Formula; Symmetry; System; lab value; Theory; Remark; Result
FeBi2; I4/mcm; (101) surface, 10.9 Å film; -; r2SCAN; -; net spin moment 0.89 μ_B/atom
BaIr4Ge6; I-42m; (001) surface, 4.5 Å film; -; HSE12; -; electron work function 4.86 eV
Hf2TiInC; P4/mmm; neutral Ti-on-In antisite, 30-atom cell, from the pure elements; -; r²SCAN+D3(BJ)-ATM+SOC; doubtful: it includes the strain energy of another functional's geometry; formation enthalpy 0.84 eV
ordered GaP0.25As0.75; Cm; -; -; r2SCAN; -; "lattice parameter a 26.01 Å; length of lattice vector b 3.968 Å; lattice constant c 6.874 Å"
ordered SnTe0.25S1.75; P3m1; two-dimensional crystal, 2 layers thick; -; r2SCAN; doubtful; IP 6.52 eV
ordered In0.6Al0.4P0.2Sb0.8; R3m; (11-20) facet, 8.8 Å slab; -; r²SCAN+D4+SOC; doubtful: it includes the strain energy of another functional's geometry; surface energy per unit area 0.58 J/m^2
Fe-Pt-Ni compound FePt2Ni; -; (100)-cut slab, approximately 9 Å thick, with Mn on the outermost Fe sites; -; PBEsol; -; net spin moment 1.17 μ_B/atom
Pd3Ag2Al; C2/m; neutral Pd vacancy (13-fold site), 36-atom cell, from the pure elements; -; TM; doubtful: it includes the strain energy of another functional's geometry; formation enthalpy 1.83 eV
Ru4Rh; P-3m1; -; -; r²SCAN+SOC; -; electronic DOS in a window of about ±0.4 eV centered on the Fermi energy 0.899 states/eV per atom
silver titanium hafnium sulfide (Ag2Ti2HfS6); P-31m; -; -; r2SCAN; -; E_form -1.25 eV atom⁻¹
aluminum oxychloride; -; neutral chlorine vacancy in a sheet, simulation box of 24 atoms; -; LDA; doubtful; IP 5.74 eV
Ba-Sr-Zn compound BaSr4Zn; P4/mmm; -; -; r²SCAN+SOC; -; electronic DOS in a window of about ±0.2 eV centered on the Fermi energy 1.276 states/eV per atom
CuPS; Pnma; (010) facet, 3.5 Å slab; -; HSE06; -; IP 5.72 eV
monoclinic wolframite-type copper tungstate; -; -; CuWO4 (P-1): volume = 11.10 Å³/atom (diffraction); PBEsol; not the ground state; V/N 10.7 Å^3/atom
Ca-La-Au-Zn compound CaLaAuZn; F-43m; silver at the gold position, 1 in every 8 substituted; -; HSE06; -; electronic DOS in a window of about ±0.4 eV centered on the Fermi energy 0.576 states/eV per atom
MgYPdAu; F-43m; -; -; PET-OMAD-S (machine-learned potential); -; "polycrystalline longitudinal sound velocity 3.640 km s⁻¹; polycrystalline transverse sound velocity 1.513 km s⁻¹; Debye temperature (elastic) 190.3 K"
chromium tungsten osmium sulfide (Cr5WOs2S8); P1; -; -; PBEsol; -; "electronic DOS in a window of about ±0.4 eV centered on the Fermi energy 0.465 states/eV per atom; polycrystalline shear modulus in the Voigt-Reuss-Hill approximation 78.88 GPa; Young's modulus (Voigt–Reuss–Hill average) 206.4 GPa; highest phonon frequency at q = 0 for the cell used in the calculation 520.8 cm^-1; excess enthalpy over a mechanical mixture of P-1 W3OsS4 and P-1 Cr3OsS4 0.905 meV/atom; VRH Poisson's ratio 0.308"
Sc4GeTe4; C2/m; iodine at the tellurium position (4-fold site), 1 in every 24 substituted; -; PBEsol; -; electronic DOS in a window of about ±0.4 eV centered on the Fermi energy 0.200 states/eV per atom
scandium bismuth ruthenium oxide (ScBiRu2O6); R3; neutral ruthenium vacancy (site 1 of 2), pure-element reservoirs, 30-atom supercell; -; BEEF-vdW; doubtful: it includes the strain energy of another functional's geometry; formation enthalpy -1.36 eV
zirconium bismuth arsenide (Zr2BiAs); P63/mmc; indium at the bismuth position, 1 in every 8 substituted; -; r²SCAN+SOC; -; electronic DOS in a window of about ±0.4 eV centered on the Fermi energy 0.459 states/eV per atom
strontium tellurate; -; (100)-cut slab, approximately 8 Å thick, with S on the outermost O sites; -; HSE06; -; calculated E_g 0.26 eV
dinickel silicide; Pmmn; (010) facet, 3.8 Å slab; -; r2SCAN; -; electronic DOS in a window of about ±0.2 eV centered on the Fermi energy 0.967 states/eV per atom
ordered CoGa0.75Al0.25; P4/mmm; (110) facet, 6.0 Å slab; -; HISS; -; calculated E_g 0.00 eV
Ag-Ga-Al compound Ag2GaAl4; R-3m; -; -; MS-PBEl; -; calculated E_g 0.00 eV